{"formula": "bismuth monotelluride (BiTe)", "sg": "#166", "case": "-1% (0001) biaxial strain", "xc": "MACE-MPA-0 (machine-learned potential)", "remark": "doubtful: it relaxed to a cell whose proportions differ from the given one's by over 8%", "strain energy per atom [meV per atom]": 0.104, "⟨σ∥⟩ (tension positive) [GPa]": -0.039}
{"formula": "NiPtFeMn", "sg": "#47", "case": "+1.5% [100] uniaxial strain", "xc": "PET-OMat-S (machine-learned potential)", "strain energy per atom [meV per atom]": 0.917, "applied uniaxial stress (σ > 0 for tension) [GPa]": 1.478}
{"formula": "PtCoFe", "sg": "#107", "case": "using the FeCoNi cell parameters", "xc": "WC", "density of states within about 0.2 eV of the Fermi energy [states/eV per atom]": 1.533, "average Fermi velocity [10⁵ m/s]": 2.875, "near-EF spin polarization [%]": 33.12, "highest spin moment of any atom [μ_B]": 1.565}
{"formula": "SnMo3S8", "sg": "#44", "case": "+2.25% (010) biaxial strain", "xc": "PBE+D3(BJ)", "largest S–ligand distance in the first coordination shell [Å]": 2.613, "lattice strain Δd/d0 of the (010) planes [%]": -1.083}
{"formula": "ZrSi2N4", "sg": "#122", "xc": "RPBE", "E_form [eV atom⁻¹]": -0.9}
{"formula": "tetragonal strontium zirconium trioxide", "sg": "#140", "xc": "MACE-MPA-0 (machine-learned potential)", "ΔE relative to Imma [meV per atom]": 7.22}
{"formula": "rock-salt silver monochloride", "xc": "PBEsol+D3(BJ)", "volume per atom [Å3/atom]": 20, "experiment": "volume 21.33 Å³/atom (diffraction)"}
{"formula": "Hf2CoPt3Si4", "sg": "C222", "xc": "r2SCAN+rVV10", "density of states within about 0.2 eV of the Fermi energy [states/eV per atom]": 0.435, "near-EF spin polarization [%]": 12.08, "highest spin moment of any atom [μ_B]": 1.144}